With DFT (r2SCAN), we obtain for CsGd(CO3)2 (space group P-1) (remark: without LO-TO splitting) a highest-frequency Γ mode without LO–TO splitting of 1595 cm-1.

Calculations on cesium europium bromide (CsEuBr3) (space group No. 62) with r²SCAN+rVV10 (remark: without LO-TO splitting) yield a highest-frequency Γ mode without LO–TO splitting of 157 cm-1.

With DFT (r2SCAN), we obtain for BaCl2·H2O (space group No. 62) (remark: without LO-TO splitting) a highest-frequency Γ mode without LO–TO splitting of 3745 cm-1.

Calculations on Na3SiO3(OH)·H2O (space group No. 14) with DFT (r2SCAN) (remark: without LO-TO splitting) yield a highest-frequency Γ mode without LO–TO splitting of 3156 cm-1.

Calculations on Ca4Sb2S (space group No. 122) with r²SCAN+rVV10 (remark: without LO-TO splitting) yield a highest-frequency Γ mode without LO–TO splitting of 242 cm-1.

With r²SCAN+rVV10, we obtain for SnGe2As3 (space group No. 12) (remark: without LO-TO splitting) a highest-frequency Γ mode without LO–TO splitting of 286 cm-1.

With DFT (r2SCAN), we obtain for CuScOS (space group P4/nmm) (remark: without LO-TO splitting) a highest-frequency Γ mode without LO–TO splitting of 592 cm-1.

With DFT (r2SCAN), we obtain for calcium metavanadate (CaV2O6) (space group No. 12) (remark: without LO-TO splitting) a highest-frequency Γ mode without LO–TO splitting of 1001 cm-1. Measurements on it find a highest zone-centre phonon of 958 cm⁻¹ (powder, Raman spectroscopy).

Calculations on Na5WO4N (space group No. 36) with DFT (r2SCAN) (remark: without LO-TO splitting) yield a highest-frequency Γ mode without LO–TO splitting of 935 cm-1.

With DFT (r2SCAN), we obtain for Ba7Hf(BO3)6 (space group No. 148) (remark: without LO-TO splitting) a highest-frequency Γ mode without LO–TO splitting of 1318 cm-1.

Calculations on β-manganese tetraborate with r²SCAN+U (remark: without LO-TO splitting) yield a highest-frequency Γ mode without LO–TO splitting of 1195 cm-1.

With r²SCAN+U, we obtain for terbium chromite (TbCrO3) (space group No. 62) (remark: without LO-TO splitting) a highest-frequency Γ mode without LO–TO splitting of 709 cm-1.

With r²SCAN+rVV10, we obtain for C7H16NPSi (space group P21/m) (remark: without LO-TO splitting) a highest-frequency Γ mode without LO–TO splitting of 3110 cm-1.

With DFT (r2SCAN), we obtain for Ba2PdPtO6 (space group P-3m1) (remark: has imaginary modes; without LO-TO splitting) a highest-frequency Γ mode without LO–TO splitting of 603 cm-1.

With DFT (r2SCAN), we obtain for BaZr4(PO4)6 (space group No. 148) (remark: without LO-TO splitting) a highest-frequency Γ mode without LO–TO splitting of 1217 cm-1.

Calculations on BiMnO(PO4) (space group No. 2) with r²SCAN+U (remark: without LO-TO splitting) yield a highest-frequency Γ mode without LO–TO splitting of 1049 cm-1.

With r²SCAN+U, we obtain for NdCu3Fe4O12 (space group No. 204) (remark: without LO-TO splitting) a highest-frequency Γ mode without LO–TO splitting of 597 cm-1.

With r²SCAN+rVV10, we obtain for HfSn2F8 (space group No. 12) (remark: without LO-TO splitting) a highest-frequency Γ mode without LO–TO splitting of 600 cm-1.

Calculations on Sr5Ru4O15 (space group No. 165) with DFT (r2SCAN) (remark: without LO-TO splitting) yield a highest-frequency Γ mode without LO–TO splitting of 783 cm-1.

With r²SCAN+U, we obtain for YCu3V4O12 (space group No. 12) (remark: without LO-TO splitting) a highest-frequency Γ mode without LO–TO splitting of 649 cm-1.

With DFT (r2SCAN), we obtain for Tl2Zr3OF12 (space group No. 166) (remark: without LO-TO splitting) a highest-frequency Γ mode without LO–TO splitting of 658 cm-1.

With DFT (r2SCAN), we obtain for SrAgAs (space group No. 194) (remark: without LO-TO splitting) a highest-frequency Γ mode without LO–TO splitting of 176 cm-1.

With DFT (r2SCAN), we obtain for FeRuTe4 (space group No. 10) (remark: without LO-TO splitting) a highest-frequency Γ mode without LO–TO splitting of 261 cm-1.

Calculations on CaMg2Se3 (space group No. 71) with DFT (r2SCAN) (remark: without LO-TO splitting) yield a highest-frequency Γ mode without LO–TO splitting of 245 cm-1.

Calculations on BaGeAs2 (space group No. 122) with r²SCAN+rVV10 (remark: without LO-TO splitting) yield a highest-frequency Γ mode without LO–TO splitting of 268 cm-1.

With DFT (r2SCAN), we obtain for Cu2O(PO4) (space group Pnnm) (remark: has imaginary modes; without LO-TO splitting) a highest-frequency Γ mode without LO–TO splitting of 1076 cm-1.

Calculations on KBOC (K3B6O10Cl) (space group No. 160) with DFT (r2SCAN) (remark: without LO-TO splitting) yield a highest-frequency Γ mode without LO–TO splitting of 1434 cm-1.

With r²SCAN+rVV10, we obtain for potassium tetrabromozincate (K2ZnBr4) (space group No. 4) (remark: without LO-TO splitting) a highest-frequency Γ mode without LO–TO splitting of 227 cm-1.

With DFT (r2SCAN), we obtain for beta-tungsten trioxide (space group No. 60) (remark: has imaginary modes; without LO-TO splitting) a highest-frequency Γ mode without LO–TO splitting of 1077 cm-1.

Calculations on chalcopyrite MgSnAs2 (space group No. 122) with r²SCAN+rVV10 (remark: without LO-TO splitting) yield a highest-frequency Γ mode without LO–TO splitting of 294 cm-1.

Calculations on Cs2Ba2US6 (space group C2/m) with r²SCAN+rVV10 (remark: without LO-TO splitting) yield a highest-frequency Γ mode without LO–TO splitting of 336 cm-1.

Calculations on CaSn2F6 (space group P-1) with r²SCAN+rVV10 (remark: without LO-TO splitting) yield a highest-frequency Γ mode without LO–TO splitting of 504 cm-1.